Calculated properties

CdSe (space group P3221) by DFT (LDA) => cell volume per atom 23.5 Å3/atom [expt.: CdSe (P63mc): volume 28.05 Å³/atom (diffraction)]
Sc₂GeS (space group I4̄2d, no. 122) by BEEF-vdW => cell volume per atom 27.2 Å3/atom
CdMgSSe (space group R3m), +1.5% biaxial strain in the (0001) plane by MS-PBEl => cell volume per atom 26.8 Å3/atom
AlB₄N₅ (space group R3m, no. 160), -1% (0001) biaxial strain by DFT (r2SCAN) => cell volume per atom 6.7 Å3/atom
In3AlSbP3 (space group Pmm2) by r2SCAN+SOC => cell volume per atom 26.5 Å3/atom
CoPd2Al3 (space group P4/mmm) by DFT (r2SCAN) => cell volume per atom 13.3 Å3/atom
Ga2InAsSb2 (space group Imm2), +4.5% uniaxial strain along [001] by N12 => cell volume per atom 29.0 Å3/atom
Be₂Zn₃Se₄Te (space group R3m, no. 160), -1% (112̄0) biaxial strain by hybrid DFT (HSE06) => cell volume per atom 21.5 Å3/atom
HfScTa4 (space group F-43m) by PET-OMat-S (machine-learned potential) => cell volume per atom 20.3 Å3/atom
MgLa3Y2 (space group P4/mmm), -0.75% uniaxial strain along [110] by OFR2 => cell volume per atom 33.0 Å3/atom
CdZn₅S₄Te₂ (space group P3m1, no. 156) by DFT-PBEsol => cell volume per atom 22.8 Å3/atom
In₃AlP₂As₂ (space group Amm2, no. 38) by DFT (r2SCAN) => cell volume per atom 25.6 Å3/atom
CdHgSSe (space group P3m1) by DFT-PBEsol => cell volume per atom 26.7 Å3/atom
kesterite Cu₂CdSnS₄ by CHGNet 0.3.0 (machine-learned potential) => cell volume per atom 21.7 Å3/atom
V₈Au (space group I4/mmm, no. 139), +1% (001) biaxial strain by DFT (r2SCAN) => cell volume per atom 13.8 Å3/atom
ScRhPdCd (space group F-43m) by DFT (r2SCAN) => cell volume per atom 16.7 Å3/atom
CsRb₂I₃ (space group P3̄m1, no. 164) by hybrid DFT (HSE06) => cell volume per atom 54.2 Å3/atom
SnH4 (space group C2/c), at 2 GPa by optPBE-vdW => cell volume per atom 12.9 Å3/atom
Nb₂MoAu (space group Fm3̄m, no. 225) by MACE-MPA-0 (machine-learned potential) => cell volume per atom 17.4 Å3/atom
SnSi₅ (space group Imm2, no. 44) by DFT (r2SCAN) => cell volume per atom 22.2 Å3/atom
CsBrF₂ (space group R3̄m, no. 166), -1.5% (0001) biaxial strain by vdW-DF-C09 => cell volume per atom 21.9 Å3/atom
K₂MgBrClI₂ (space group Immm, no. 71) by DFT (LDA) => cell volume per atom 30.8 Å3/atom
HfW₂C₂ (space group C2/m, no. 12) by PET-OMat-S (machine-learned potential) => cell volume per atom 12.5 Å3/atom
SrCaRh₃Mg (space group R3m, no. 160) by DFT-PBEsol => cell volume per atom 18.9 Å3/atom
SnSi₃ (space group P4̄m2, no. 115), at p = 2 GPa by DFT-PBEsol => cell volume per atom 22.6 Å3/atom
Ba2TaSnO6 (space group P4/mmm), +1.5% uniaxial strain along [110] by r2SCAN+SOC => cell volume per atom 14.6 Å3/atom
KInCl₃ (space group R3, no. 146), +1% (0001) biaxial strain by DFT-PBEsol => cell volume per atom 30.9 Å3/atom
F (space group R3̄m, no. 166), at p = 1.5 GPa by HSE06+D3 => cell volume per atom 13.7 Å3/atom
PtSi₂ (space group Pnnm, no. 58) by DFT-PBEsol => cell volume per atom 15.8 Å3/atom
V₃Ag₄ (space group P6/mmm, no. 191) by DFT (LDA) => cell volume per atom 14.7 Å3/atom
Rb₂TiCl₄Br₂ (space group I4/mmm, no. 139) by PET-OMat-S+D3(BJ) (machine-learned potential) => cell volume per atom 28.9 Å3/atom
SrSnO₃ (space group Imma, no. 74) by LC-ωPBE => cell volume per atom 13.1 Å3/atom [expt.: SrSnO3 (Pnma): volume 13.07 Å³/atom (diffraction)]